Compound & Space group & System & Method & Remark & Result & measured \\
\hline
BaCd2AuZn & I4mm & on the lattice of BaMg2AuZn & r2SCAN meta-GGA & - & bulk resistivity at room temperature 28.3 μΩ cm & - \\
tetragonal Al₃PAs₂ & I-4m2, No. 119 & +1.6% biaxial strain in the (110) plane & PET-OMat-S+D3(BJ) (machine-learned potential) & - & strain energy Es 3.773 meV per atom; ⟨σ∥⟩ (tension positive) 1.722 GPa & - \\
tetragonal SiO₂ & I-42d, No. 122 & +3% uniaxial strain along [110] & r2SCAN meta-GGA & - & static k value 3.7 & unstrained SiO2 (amorphous): static permittivity 3.9 (298 K) \\
monoclinic Ga₃InNAs₃ & Pm, No. 6 & - & r2SCAN meta-GGA & - & ΔEf -0.28 eV/atom & - \\
2H-AlCuO₂ & - & -1.2% biaxial strain in the (11-20) plane & MACE-MPA-0+D3(BJ) (machine-learned potential) & - & strain energy Es 4.283 meV per atom; ⟨σ∥⟩ (tension positive) -5.820 GPa & - \\
WOF3 & Cmcm & +2.4% biaxial strain in the (100) plane & rVV10 & - & lowest zone-center optical phonon frequency (negative if imaginary) 96.58 cm^-1 & - \\
NbRhPb & F-43m & - & SevenNet-l3i5+D3(BJ) (machine-learned potential) & - & lowest zone-center optical phonon frequency (negative if imaginary) 142.4 cm^-1 & - \\
tetragonal MoRb₂Cl₄Br₂ & I4/mmm, No. 139 & - & BEEF-vdW & - & ΔEf -1.51 eV/atom & - \\
trigonal TaTi₂S₅Se & P3m1, No. 156 & at 3 GPa & r²SCAN+rVV10 & - & density of states N(E) averaged over approximately EF ± 0.2 eV 0.304 states/eV per atom & - \\
tetragonal Ru₂HfSb & P4/mmm, No. 123 & - & PBEsol+DMFT & - & max. long-lived d moment (PM state) 0.074 μ_B; largest unscreened (instantaneous) d-shell local moment 1.447 μ_B; ratio of the quasiparticle effective mass to the band mass 1.116 & - \\
trigonal SnTi₂Se₆ & P-3m1, No. 164 & on the lattice of Hf2SnSe6 & mTASK & - & theoretical bandgap 0.76 eV & - \\
monoclinic BiSeBr & P2₁/m, No. 11 & +3.38% shear strain between [010] and [100] & HSE06+D3 & without LO-TO splitting & ω_max(Γ) 186 cm^-1 & BiSeBr (Pnma): highest zone-centre phonon 180 cm⁻¹ (film, Raman) \\
orthorhombic PbSr₃O₄ & Amm2, No. 38 & - & r2SCAN meta-GGA & without LO-TO splitting & ω_max(Γ) 288 cm^-1 & - \\
trigonal AlGaP₂ & P3m1, No. 156 & - & GFN1-xTB (tight binding) & - & mean atomic volume 21.9 Å³/atom & - \\
tetragonal Nb₃S₂ & I4/mmm, No. 139 & - & rVV10 & without LO-TO splitting & ω_max(Γ) 310 cm^-1 & - \\
tetragonal Al₂AuPt₂Ru & P-4m2, No. 115 & on the lattice of RuPt2CuAl2 & r2SCAN meta-GGA & - & nearest-neighbor distance averaged over all atoms 2.502 Å; average Au-site bond length (4 nearest neighbors) 2.626 Å & - \\